Simulation summary

Crystal  Space group  Functional  Remark  E_f [eV atom⁻¹]  experimental value
Cu2BrI  Pmc21, no. 26  SevenNet-l3i5 (machine-learned potential)  -  -0.27  -
BaLi2SnSe4  P-42c, no. 112  PET-OMat-S (machine-learned potential)  -  -1.03  -
Ti3Mo5N8  Pmm2, no. 25  DFT-PBEsol  doubtful: it includes the strain energy of another functional's geometry  -1.10  -
Ta2NbSi6  C222, no. 21  optB88-vdW  doubtful: it includes the strain energy of another functional's geometry  -0.35  -
beryllium silicon nitride  P-6m2, no. 187  PW91  -  -0.29  -
Cd3F2Br4  I4/mmm, no. 139  DFT-PBE  -  -1.24  -
Ga3B2N5  I-4m2  DFT (LDA)  doubtful: it includes the strain energy of another functional's geometry  -0.82  -
AgInTe2  I-42d  AM05  doubtful: it includes the strain energy of another functional's geometry  -0.24  formation enthalpy -115 kJ/mol (at 298 K, by electromotive force measurements)
Al2AsSb  P3m1  PBE+D3(BJ)  -  -0.21  -
HfNb5C3N3  Cm, no. 8  SCAN  doubtful: it includes the strain energy of another functional's geometry  -1.04  -
TiTaC2  R-3m  DFT-r2SCAN  doubtful: it includes the strain energy of another functional's geometry  -0.91  -
GaB5N4P2  Amm2  rev-vdW-DF2  -  -0.03  -